Relaxed structures from a DFT study of Ga on Ti's site in TiO2 (P42/mnm)

They can include metastable forms and reference structures, such as a clean host or a free molecule. Learned potentials proposed many of the starting structures, and made any amorphous part.

A periodic cell (GaO52Ti25, charge +1), relaxed in r2SCAN with forces of up to 0.26 eV/Å left:
78
Lattice="9.1927 0 -2.9531 0 4.5963 -8.8593 4.5963 9.1927 0" pbc="T T T"
Ga 9.04 4.735 -11.664
Ti 6.933 6.943 -10.365
O 8.307 10.031 -10.361
O 10.116 8.279 -10.329
Ti 11.54 11.486 -10.336
O 10.117 12.909 -10.305
O 8.225 5.54 -10.206
O 1.388 5.922 -8.863
O 10.584 5.976 -8.864
O 3.2 7.76 -8.865
Ti 4.636 9.249 -8.899
O 10.601 10.596 -8.869
Ti 9.208 4.599 -8.806
Ti 4.631 4.674 -8.846
O 5.969 6.043 -8.842
O 7.786 7.828 -8.836
Ti 9.229 9.149 -8.803
O 6.053 10.589 -8.84
O 12.403 12.372 -8.841
O 7.778 12.465 -8.839
O 0.866 3.711 -7.393
O 5.508 3.705 -7.369
O 8.286 5.499 -7.364
Ti 11.426 6.841 -7.363
Ti 2.348 6.883 -7.382
Ti 6.886 6.89 -7.411
O 5.496 8.293 -7.395
O 10.081 8.291 -7.372
O 3.706 10.1 -7.412
O 8.328 10.127 -7.389
O 12.882 10.07 -7.396
Ti 11.448 11.537 -7.407
O 3.722 5.498 -7.347
Ti 6.806 11.583 -7.338
O 12.317 7.808 -5.954
Ti 4.577 9.124 -5.959
O 3.203 3.192 -5.868
O 7.81 3.181 -5.904
Ti 9.169 4.594 -5.869
O 6.02 6.017 -5.88
O 10.572 5.995 -5.888
O 3.187 7.786 -5.913
O 7.816 7.826 -5.912
Ti 9.188 9.318 -5.905
O 5.983 10.609 -5.909
O 10.609 10.606 -5.884
Ti 4.647 4.617 -5.849
Ti 7.004 6.992 -4.492
O 5.52 8.323 -4.51
Ti 2.274 2.256 -4.44
Ti 6.975 2.276 -4.419
O 0.889 3.686 -4.394
O 10.101 3.684 -4.436
O 5.549 3.761 -4.366
O 3.68 5.487 -4.427
O 8.25 5.48 -4.388
Ti 11.52 6.99 -4.431
O 10.11 8.316 -4.433
O 12.965 10.005 -4.434
O 8.297 10.102 -4.409
Ti 4.54 9.216 -3.067
O 6.035 1.408 -2.957
O 7.86 3.149 -2.957
O 12.423 7.817 -2.957
O 1.415 1.308 -2.926
O 3.167 3.176 -2.94
Ti 4.444 4.506 -2.938
Ti 9.32 4.593 -2.948
O 10.593 6.018 -2.948
O 7.881 7.781 -2.947
Ti 9.259 9.169 -2.937
O 5.783 6.34 -2.834
O 5.44 7.554 -2.055
O 3.724 0.904 -1.477
O 5.518 3.755 -1.509
O 3.66 5.482 -1.458
Ti 2.263 2.204 -1.421
Ti 7.15 6.856 -1.373

A periodic cell (GaO52Ti25, charge +1), relaxed in r2SCAN with forces of up to 0.18 eV/Å left:
78
Lattice="9.1927 0 -2.9531 0 4.5963 -8.8593 4.5963 9.1927 0" pbc="T T T"
O 8.311 10.082 -10.353
Ti 11.552 11.531 -10.36
O 8.264 5.502 -10.298
Ti 6.952 6.854 -10.333
O 10.105 8.3 -10.324
O 10.109 12.897 -10.347
O 5.935 10.68 -8.963
Ti 9.19 4.541 -8.857
Ti 4.61 4.617 -8.859
O 7.802 7.81 -8.866
Ti 4.586 9.227 -8.917
O 10.595 10.606 -8.868
O 7.813 12.383 -8.876
O 12.384 12.399 -8.867
O 1.379 6.036 -8.775
O 6.008 6.011 -8.833
O 10.589 5.976 -8.838
O 3.207 7.783 -8.832
Ti 9.262 9.202 -8.82
Ti 6.794 11.525 -7.498
O 0.892 3.699 -7.403
O 5.51 3.725 -7.375
O 3.711 5.509 -7.377
O 8.305 5.49 -7.39
Ti 11.456 6.835 -7.372
Ti 6.948 6.919 -7.426
O 5.522 8.326 -7.405
O 10.091 8.299 -7.368
O 3.708 10.097 -7.39
O 8.274 10.083 -7.405
O 12.914 10.168 -7.407
Ti 11.414 11.53 -7.385
Ti 2.279 6.884 -7.332
O 3.225 3.234 -5.989
Ti 4.634 9.171 -5.969
O 7.765 3.212 -5.909
Ti 9.147 4.59 -5.895
Ti 4.656 4.698 -5.903
O 6.003 6.016 -5.907
O 10.562 5.985 -5.902
O 3.201 7.802 -5.867
O 7.792 7.801 -5.896
Ti 9.132 9.223 -5.906
O 6.029 10.61 -5.911
O 10.567 10.605 -5.926
Ti 2.432 2.428 -4.62
O 10.081 3.633 -4.451
Ti 6.908 2.278 -4.435
O 0.887 3.635 -4.422
O 5.459 3.694 -4.426
O 3.669 5.471 -4.422
O 8.295 5.475 -4.42
Ti 6.855 6.948 -4.426
Ti 11.424 6.881 -4.39
O 5.454 8.298 -4.438
O 10.094 8.314 -4.433
O 8.264 10.104 -4.421
O 12.804 10.086 -4.447
Ti 4.328 9.178 -3.05
O 7.8 3.19 -2.953
Ti 9.217 4.539 -2.975
Ti 4.599 4.553 -2.952
O 7.828 7.788 -2.991
O 12.431 7.782 -2.992
Ga 9.15 0.091 -2.942
O 5.984 1.416 -2.949
O 3.103 3.091 -2.947
O 5.967 6.025 -2.94
O 10.592 5.984 -2.941
O 3.193 7.729 -2.932
Ti 9.24 9.226 -2.948
O 6.044 9.855 -2.361
O 5.706 8.631 -1.592
O 5.477 3.701 -1.48
O 3.641 5.443 -1.494
Ti 7.06 6.83 -1.547
O 3.774 0.93 -1.439
Ti 2.343 2.291 -1.352

A periodic cell (GaO128Ti63, charge +1), relaxed in r2SCAN:
192
Lattice="-9.1927 -9.1927 0 9.1927 -9.1927 0 0 -9.1927 11.8124" pbc="T T T"
O -1.374 -15.228 0
O 3.185 -15.203 0.007
Ti 0.019 -13.797 0.004
O 1.401 -12.393 -0.001
O 5.985 -12.376 0.006
O -1.39 -10.595 0.002
O -6.013 -10.52 0.028
Ti 4.592 -9.188 0.008
Ti -4.544 -9.146 0.016
O -3.184 -7.776 0.015
O -1.378 -5.991 -0.001
O 3.208 -5.992 0.006
O 1.459 -3.196 0.01
Ga -0.133 -18.266 0.141
Ti -4.55 -13.83 0.055
Ti -2.299 -16.101 1.484
Ti 2.301 -16.101 1.478
O -3.697 -14.691 1.497
O 0.895 -14.7 1.486
O -5.479 -12.882 1.467
O -0.898 -12.899 1.473
O 3.693 -12.892 1.478
Ti -2.297 -11.502 1.482
Ti 2.316 -11.479 1.456
Ti 6.917 -11.48 1.468
Ti -6.992 -11.436 1.529
O -8.323 -10.089 1.479
O -3.696 -10.092 1.478
O 0.906 -10.086 1.464
O 5.501 -10.08 1.484
O -5.479 -8.281 1.487
O -0.899 -8.284 1.468
O 3.699 -8.288 1.475
Ti -2.263 -6.852 1.497
Ti 2.295 -6.886 1.486
O -3.691 -5.493 1.474
O 0.902 -5.486 1.487
O -0.883 -3.684 1.477
O -0.95 -17.438 1.604
Ti 4.61 -13.798 2.943
O 1.399 -12.39 2.94
O -1.396 -10.59 2.944
O 3.2 -10.591 2.95
Ti -0.01 -9.179 2.919
Ti 0.005 -18.381 3.015
O -3.216 -16.959 2.986
O 1.402 -16.993 2.97
O -1.412 -15.153 2.969
O 3.196 -15.187 2.953
Ti -0.008 -13.794 2.959
Ti -4.636 -13.743 2.957
O -7.805 -12.377 2.973
O -3.197 -12.389 2.958
O 5.996 -12.394 2.953
O -6.002 -10.583 2.968
O 7.799 -10.6 2.971
Ti -4.591 -9.191 2.962
Ti 4.613 -9.178 2.956
O -3.193 -7.784 2.951
O 1.4 -7.795 2.951
O -1.399 -5.98 2.966
O 3.197 -5.987 2.957
Ti -0.001 -4.598 2.967
O 3.692 -17.477 4.437
Ti 2.293 -16.078 4.434
Ti -2.286 -16.029 4.424
O -3.701 -14.676 4.441
O 0.903 -14.671 4.441
O 5.488 -14.685 4.446
O -5.513 -12.887 4.445
O -0.881 -12.869 4.444
O 3.691 -12.886 4.424
O 8.287 -12.899 4.446
Ti -2.288 -11.481 4.437
Ti 2.279 -11.512 4.373
Ti 6.892 -11.5 4.426
O -3.701 -10.084 4.435
O 0.903 -10.102 4.4
O 5.507 -10.083 4.432
O -0.903 -8.29 4.402
O 3.701 -8.289 4.437
Ti -2.315 -6.906 4.441
Ti 2.296 -6.901 4.437
O 0.905 -5.49 4.433
O 0.902 -19.274 4.465
O -0.906 -17.474 4.453
Ti -6.885 -11.479 4.462
Ti 0.014 -9.225 5.843
O 1.394 -21.584 5.919
O -1.39 -19.79 5.913
O 3.191 -19.78 5.918
Ti -0.005 -18.369 5.934
Ti 4.583 -18.379 5.909
Ti -4.549 -18.345 5.9
O -3.192 -16.962 5.91
O 1.381 -16.951 5.931
O -5.994 -15.199 5.92
O -1.377 -15.176 5.933
O 3.196 -15.173 5.913
Ti -4.598 -13.803 5.914
Ti 4.566 -13.756 5.894
Ti 0.031 -13.745 5.93
O -3.217 -12.391 5.891
O 1.425 -12.363 5.918
O 5.976 -12.385 5.92
O -1.414 -10.585 5.904
O 3.231 -10.575 5.878
O -3.196 -7.799 5.915
O 1.391 -7.791 5.894
O -1.393 -6.012 5.914
Ti 0 -4.604 5.917
Ti 2.414 -11.393 7.302
O 0.931 -10.074 7.297
O -0.902 -22.097 7.392
Ti -2.284 -20.681 7.382
Ti 2.293 -20.691 7.396
O -3.667 -19.268 7.375
O 0.904 -19.274 7.396
O -5.486 -17.495 7.384
O -0.91 -17.479 7.4
O 3.688 -17.468 7.388
Ti -6.891 -16.107 7.393
Ti -2.309 -16.089 7.366
Ti 2.299 -16.053 7.399
Ti 6.878 -16.072 7.382
O -8.292 -14.711 7.393
O -3.696 -14.692 7.39
O 5.505 -14.694 7.369
O -5.504 -12.893 7.391
O -0.921 -12.875 7.383
O 3.656 -12.901 7.422
Ti -2.365 -11.502 7.389
O -3.735 -10.096 7.378
O -0.899 -8.312 7.356
O 0.948 -14.577 7.454
Ti -0.053 -9.187 8.743
O -1.482 -10.562 8.819
Ti 0.008 -23 8.867
O -3.199 -21.593 8.862
O 1.393 -21.587 8.864
O -1.389 -19.788 8.867
O 3.192 -19.783 8.866
Ti -4.557 -18.377 8.863
Ti 0.005 -18.375 8.866
Ti 4.576 -18.371 8.861
O -7.778 -17.074 8.878
O -3.182 -16.979 8.867
O 1.383 -16.956 8.865
O 6.017 -17.013 8.86
O -6.008 -15.206 8.858
O -1.403 -15.17 8.869
O 3.23 -15.202 8.87
O 7.816 -15.225 8.861
Ti -4.619 -13.807 8.866
Ti -0.136 -13.815 8.882
Ti 4.677 -13.841 8.862
O -3.214 -12.404 8.866
O 3.276 -10.612 8.858
O 1.187 -12.032 8.979
O 0.848 -10.823 9.755
O 0.903 -23.901 10.337
O -0.9 -22.101 10.34
O 3.686 -22.09 10.339
Ti -2.278 -20.689 10.344
Ti 2.295 -20.687 10.329
O 0.907 -19.277 10.336
O 5.478 -19.283 10.339
O 8.383 -17.588 10.32
O -5.467 -17.482 10.338
O -0.906 -17.48 10.337
O 3.692 -17.478 10.343
Ti 2.304 -16.063 10.339
Ti 6.948 -16.14 10.338
O -3.7 -14.695 10.343
O 5.537 -14.722 10.339
O 0.929 -14.621 10.305
O 3.724 -12.947 10.321
Ti -2.303 -11.443 10.341
O -3.684 -19.286 10.358
Ti -6.913 -16.141 10.36
Ti -2.305 -16.088 10.369
O -0.928 -12.886 10.364
Ti 2.568 -11.519 10.439
Ti 4.597 -22.97 11.809
O -3.193 -21.593 11.809
O 3.201 -19.786 11.808
Ti 0.01 -18.379 11.801
O -7.79 -17.048 11.807
O 1.39 -16.966 11.807
O 6.024 -17.011 11.81
Ti 0.047 -13.747 11.811
O -1.386 -10.581 11.808

A periodic cell (GaO52Ti25, charge +1), relaxed in HSE06 with forces of up to 0.13 eV/Å left:
78
Lattice="9.1927 0 -2.9531 0 4.5963 -8.8593 4.5963 9.1927 0" pbc="T T T"
Ga 9.018 4.741 -11.66
Ti 6.936 6.945 -10.367
O 8.311 10.03 -10.362
O 10.107 8.283 -10.331
Ti 11.549 11.477 -10.33
O 10.108 12.916 -10.304
O 8.225 5.549 -10.195
O 1.399 5.934 -8.871
O 10.59 5.981 -8.854
O 3.181 7.745 -8.863
Ti 4.655 9.277 -8.904
O 10.61 10.603 -8.861
Ti 9.21 4.614 -8.79
Ti 4.63 4.677 -8.849
O 5.972 6.041 -8.835
O 7.777 7.819 -8.834
Ti 9.228 9.138 -8.796
O 6.057 10.6 -8.834
O 12.392 12.369 -8.839
O 7.777 12.453 -8.838
O 0.859 3.718 -7.384
O 5.502 3.709 -7.365
O 3.724 5.491 -7.35
O 8.287 5.49 -7.36
Ti 11.422 6.832 -7.352
Ti 2.359 6.893 -7.387
Ti 6.876 6.884 -7.416
O 5.488 8.295 -7.396
O 10.082 8.295 -7.38
O 3.71 10.095 -7.411
O 8.345 10.107 -7.385
O 12.89 10.058 -7.394
Ti 11.433 11.554 -7.411
Ti 6.785 11.609 -7.333
Ti 4.579 9.1 -5.966
O 3.188 3.189 -5.868
O 7.802 3.173 -5.893
Ti 9.168 4.586 -5.865
O 6.025 6.022 -5.885
O 10.578 5.996 -5.892
O 3.184 7.775 -5.915
O 7.812 7.815 -5.91
Ti 9.192 9.336 -5.91
O 5.991 10.619 -5.913
O 10.614 10.609 -5.884
Ti 4.647 4.628 -5.839
Ti 2.272 2.245 -4.454
Ti 7.023 6.996 -4.506
O 5.517 8.33 -4.523
Ti 6.969 2.282 -4.415
O 0.877 3.691 -4.394
O 10.09 3.69 -4.43
O 5.528 3.761 -4.374
O 3.691 5.481 -4.424
O 8.263 5.476 -4.394
Ti 11.512 6.999 -4.431
O 10.114 8.324 -4.43
O 12.973 9.995 -4.447
O 8.306 10.094 -4.416
Ti 4.536 9.226 -3.087
O 6.039 1.416 -2.954
O 7.837 3.149 -2.957
O 3.129 7.792 -2.996
O 7.894 7.774 -2.961
O 12.403 7.797 -2.956
O 1.419 1.318 -2.932
O 3.163 3.173 -2.948
Ti 4.417 4.477 -2.931
Ti 9.332 4.599 -2.948
O 10.599 6.018 -2.944
Ti 9.262 9.159 -2.934
O 5.806 6.373 -2.829
O 5.48 7.555 -2.078
O 3.725 0.893 -1.474
O 5.504 3.76 -1.503
O 3.671 5.475 -1.455
Ti 2.258 2.19 -1.411
Ti 7.165 6.856 -1.376

A periodic cell (GaO52Ti25, charge +1), relaxed in DD-RSH-CAM with forces of up to 0.15 eV/Å left:
78
Lattice="9.1927 0 -2.9531 0 4.5963 -8.8593 4.5963 9.1927 0" pbc="T T T"
Ga 9.014 4.741 -11.657
Ti 6.931 6.942 -10.359
O 8.321 10.032 -10.356
O 10.105 8.288 -10.331
Ti 11.544 11.481 -10.33
O 10.103 12.918 -10.305
O 8.228 5.549 -10.194
O 1.402 5.944 -8.867
O 3.177 7.745 -8.863
Ti 4.653 9.272 -8.9
O 10.613 10.606 -8.857
Ti 9.209 4.613 -8.798
Ti 4.632 4.675 -8.848
O 5.976 6.042 -8.835
O 10.594 5.987 -8.85
O 7.776 7.816 -8.835
Ti 9.229 9.142 -8.798
O 6.062 10.605 -8.837
O 7.778 12.444 -8.839
O 12.386 12.369 -8.837
O 0.858 3.72 -7.377
O 5.501 3.715 -7.364
O 3.727 5.489 -7.351
O 8.29 5.489 -7.359
Ti 11.432 6.842 -7.355
Ti 2.348 6.889 -7.388
Ti 6.88 6.887 -7.412
O 5.485 8.299 -7.399
O 10.085 8.298 -7.38
O 3.714 10.092 -7.411
O 8.351 10.1 -7.383
O 12.894 10.054 -7.396
Ti 11.437 11.553 -7.406
Ti 6.787 11.604 -7.334
Ti 4.577 9.108 -5.966
O 3.183 3.187 -5.87
O 7.797 3.173 -5.89
Ti 9.171 4.591 -5.873
O 6.028 6.026 -5.883
O 10.583 5.998 -5.895
O 3.185 7.771 -5.917
O 7.809 7.813 -5.912
Ti 9.201 9.323 -5.91
O 5.994 10.621 -5.914
O 10.616 10.614 -5.884
Ti 4.643 4.629 -5.846
Ti 2.271 2.244 -4.454
Ti 7.019 7 -4.505
O 5.515 8.334 -4.525
O 12.977 9.991 -4.45
Ti 6.963 2.286 -4.413
O 0.873 3.694 -4.396
O 10.084 3.693 -4.43
O 5.516 3.76 -4.375
O 3.693 5.477 -4.42
O 8.271 5.48 -4.395
Ti 11.505 6.985 -4.429
O 10.113 8.327 -4.429
O 8.308 10.09 -4.419
Ti 4.535 9.219 -3.087
O 6.041 1.417 -2.952
O 7.829 3.15 -2.954
Ti 9.322 4.596 -2.951
O 3.133 7.789 -2.99
O 7.898 7.771 -2.962
O 12.392 7.79 -2.954
O 1.417 1.323 -2.933
O 3.156 3.166 -2.948
Ti 4.409 4.471 -2.932
O 10.601 6.016 -2.943
Ti 9.256 9.166 -2.936
O 5.823 6.379 -2.831
O 5.497 7.56 -2.083
O 3.723 0.889 -1.472
O 5.497 3.76 -1.504
O 3.677 5.472 -1.46
Ti 2.258 2.196 -1.412
Ti 7.168 6.852 -1.378
